r²SCAN gives La₂Y₃ScS₉ in #156 a calculated band gap of 1.6 eV.
BEEF-vdW gives Zr2SnSe6 in P-31m a shear modulus (Hill average) of 10.40 GPa, a Young's modulus (Hill average) of 26.45 GPa, an elastic constant C11 of 77.44 GPa, an elastic constant C12 of 23.58 GPa, an elastic constant C13 of 4.70 GPa and an elastic constant C33 of 14.26 GPa.
GGA-PBEsol predicts that Hf₄NiSb in #124 (remark: without LO-TO splitting) has a top optical phonon of 274 cm-1.
r²SCAN gives CaMgO₂ in #59 (remark: doubtful) a mean electron mass of 0.84 m_e.
LDA predicts that C₃H₆MoN₂O₆ in #11 (under 3 GPa pressure) (remark: doubtful) has a hole mass (harmonic mean over directions) of 4.675 m_e.
SevenNet-0 (machine-learned potential) gives LaGdO₃ in #13 an energy of formation of -3.5 eV/atom.
SCAN gives CaCu₂Se₂ in #164 a hole mass (harmonic mean over directions) of 0.322 m_e.
r²SCAN+D3(BJ) predicts that HfTiVSe₆ in #156 has an energy of formation of -1.2 eV/atom.
WC gives Fr₂TeCl₆ in #225 a hole mass (harmonic mean over directions) of 2.946 m_e.
WC gives SnVMoS₆ in #156 (under 1 GPa pressure) a net moment of 0.1 μB/atom.
r²SCAN gives Al3B2Sb3As2 in R3m a calculated band gap of 0.0 eV.
r²SCAN predicts that Ti4Mn3Fe in P4/mmm has a volume of 13 Å³/atom.
BLYP predicts that YbMnSb₂ in #129 (++−− spin pattern) (remark: 4f moments left out) has a density of states within about 0.4 eV of the Fermi level of 0.612 states/eV per atom, a largest spin moment on one atom of 3.425 μB and an energy relative to the parallel start of -48.53 meV per Mn atom. Measurements on YbMnSb2 (orthorhombic Pnma) find an ordered moment of 3.17 μB (single crystal, for Mn, single-crystal neutron diffraction).
PET-OMat-S (machine-learned potential) gives W2MoGe2Si4 in Fmm2 a shear modulus (Hill average) of 143.6 GPa, a Young's modulus (Hill average) of 345.3 GPa, a Poisson's ratio (Hill average) of 0.202, a longitudinal speed of sound in a polycrystal of 6.411 km/s, a transverse speed of sound in a polycrystal of 3.917 km/s and an elastic Debye temperature of 531.6 K.
optB88-vdW predicts that LaCu6As2 in P4/mmm has a density of states within about 0.2 eV of the Fermi level of 0.341 states/eV per atom.
SCAN+rVV10 predicts that Ti₂Ni₃Cu₃ in #155 (remark: doubtful: it includes the strain energy of another functional's geometry) has an energy of formation of -0.3 eV/atom.
LAK gives CrRhNi₂ in #22 (under biaxial strain of -2.4% in the (001) plane) a net moment of 0.2 μB/atom.
r²SCAN predicts that LaPbO₂Br in #107 has a volume of 22 Å³/atom.
GGA-PBEsol predicts that Na3CrF6 in P-31c has a lowest optical phonon at the zone centre (negative if imaginary) of 64.80 cm⁻¹.
GW (G0W0 from HSE06) gives La₂TaNbO₈ in #5 a calculated band gap of 6.0 eV.
r²SCAN gives Ca₂IrAlO₆ in #12 (keeping the Ca₂IrGaO₆ lattice) a net moment of 0.2 μB/atom.
MACE-MPA-0+D3(BJ) (machine-learned potential) gives NdHI₂ in #160 (remark: not the ground state) an energy of formation of -1.6 eV/atom.
vdW-DF-C09 gives anatase (TiO₂) a calculated band gap of 2.0 eV. Measurements on it find a band gap of 3.2 eV (anatase, bulk).
GGA-PBEsol gives U₂CoPtPb in #26 a volume of 20 Å³/atom.
optPBE-vdW gives Pt₄In₃Sn in #69 (keeping the Pt₄In₃Ga lattice) a density of states within about 0.2 eV of the Fermi level of 0.394 states/eV per atom.
WC predicts that Na2CAs2 in I4/mmm has a hole mass (harmonic mean over directions) of 0.318 m_e.
r²SCAN predicts that BiVCl₆ in #148 (+2% axial strain in the [0001] direction) has a mean transverse strain of -0.687 %.
PET-OMat-S (machine-learned potential) gives WAg₅Zn₄ in #123 a bulk modulus of 99 GPa.
WC gives Mg₃In₂Si₃ in #71 a density of states within about 0.2 eV of the Fermi level of 0.363 states/eV per atom.
r²SCAN+D3(BJ) gives La₃Ru₂Al₃ in #12 a calculated band gap of 0.0 eV.
PET-OMat-S (machine-learned potential) gives Mn₂Rh₃Bi in #164 an elastic constant C44 of 37.97 GPa, a Poisson's ratio (Hill average) of 0.383, a longitudinal speed of sound in a polycrystal of 4.260 km/s, a transverse speed of sound in a polycrystal of 1.856 km/s and an elastic Debye temperature of 248.0 K.
TASK gives In₆AsSb₅ in #25 (keeping the Ga₆AsSb₅ lattice) a calculated band gap of 1.2 eV.